Simulation summary

According to r2SCAN meta-GGA, CoNbB2 in Pnma, orthorhombic has a density of 7.57 g/cm³, a cohesive energy of 6.51 eV/atom and a states at Fermi level of 0.34 per eV per atom.
According to r2SCAN meta-GGA, Hf4Sb2H in I4/mmm, tetragonal has a shear modulus of 27 GPa and a Young's modulus of 76 GPa.
According to r2SCAN meta-GGA, Co2O3 in C2/m, monoclinic has a density of 5.72 g/cm³, an energy above competing phases of 96 meV/atom and a cohesive energy of 4.82 eV/atom. In the lab, Co2O3 (phase not stated) shows a density of 5.18 g/cm³ (given as specific gravity).
According to r2SCAN meta-GGA, ScFeNa2S4 in P2/m, monoclinic has a density of 2.96 g/cm³, an energy above competing phases of 55 meV/atom and a cohesive energy of 4.24 eV/atom.
According to HSE06 hybrid DFT, In3KS4 in I422, tetragonal has a calculated least direct gap of 2.66 eV.
At the r2SCAN meta-GGA level, NbNaSe2 in P63/mmc, hexagonal shows a volume of 20 Å³ per atom. In experiments on it, the volume is 20.10 Å³/atom (diffraction).
According to DFT (PBEsol), RhBa2NaO6 in Fm-3m, cubic has a calculated band gap of 0.0 eV.
According to HSE06 hybrid DFT, Na3SbO4 in P2/c, monoclinic has a calculated least direct gap of 4.21 eV.
According to DFT (PBEsol), CoMnSmSiC in C2/m, monoclinic has a formation energy of -0.5 eV per atom.
At the r2SCANh level, Li2FeS2O8 in P-3, trigonal shows a band gap by r2SCANh of 2.88 eV and an excess of the least direct gap over the band gap by r2SCANh of 0.01 eV.
At the HSE06 hybrid DFT level, orthorhombic CrLuO3 shows a volume of 11 Å³ per atom.
According to r2SCAN+rVV10, KNi2P2 in P4/mmm has a density of 4.09 g/cm³, an energy above competing phases of 83 meV/atom, a cohesive energy of 4.04 eV/atom and a states at Fermi level of 0.21 per eV per atom.